DFT results

Within WC, AgF2H [P63/mmc] (+0.8% equibiaxial strain in (0001)) is found to have a calculated minimum direct energy gap of 1.617 eV. Within r²SCAN, O8Sr6Ta [Fm-3m] (-3% (001) biaxial strain, out-of-plane dimension fixed) is found to have an electronic DOS in a window of about ±0.4 eV centered on the Fermi energy of 0.317 states/eV per atom, a strain energy per atom of 21.51 meV per atom and an average in-plane stress (tensile positive) of -6.493 GPa. Within PBE+U, Co2Mn2O8Sr [R-3] is found to have a volume of 12.2 Å^3/atom. Mg2TiS4 [P-3m1] was studied in HSE06 (remark: doubtful: it includes the strain energy of another functional's geometry), where its E_form equals -1.42 eV/atom. Within HSE06, SrSiF6 [R-3] (remark: doubtful: it relaxed to a cell whose proportions differ from the given one's by over 8%) is found to have an electron effective mass of 0.59 mₑ. Within rVV10, C6H4Br2S [P21/c] (at 1 GPa) is found to have a volume of 13.2 Å^3/atom. Measurements on C6H4Br2S (P21/c) at ambient pressure find a volume of 14.62 Å³/atom (173 K, diffraction). Within rev-vdW-DF2, Se2Sn [R-3m] (same cell size and shape as ZrSe2) is found to have a B0 of 33 GPa. TeO2Br2 [P4/mmm] was studied in r2SCAN+D3(BJ), where its reflectance at 589 nm equals 10.52 %, its index of refraction n for 589 nm light equals 1.788, its extinction coefficient k at 589 nm equals 0.469, its index of refraction n for 193 nm light equals 1.846 and its extinction coefficient k at 193 nm equals 0.657.